DFT results

HSE06 run on SnLa₃₁O₃₂Se₈S₁₆ (Pmm2) finished: calculated band gap = 1.37 eV
HSE06 run on TaErCa₂O₆ (R3) (remark: 4f levels left out) finished: calculated band gap = 6.38 eV
B3LYP run on OsCu₁₆Si₇O₂₄ (Pm) finished: calculated band gap = 2.36 eV
HSE06 run on BiS2 (C2/m) finished: calculated band gap = 1.61 eV; vs measured: band gap 1.1 eV (monoclinic high-pressure phase, powder, UV-Vis-NIR spectroscopy)